Experimentally, Cu2DySi2 (I4/mmm) has an ordered moment of 8.2 μB (for Dy, neutron powder diffraction).
Task: estimate the SOGGA result for Cu₂DySi₂ (space group I4/mmm, no. 139).
Answer: density of states within about 0.2 eV of the Fermi energy 1.617 states/eV per atom, near-EF spin polarization -83.74 % and largest local spin magnetic moment μ_spin 4.673 μ_B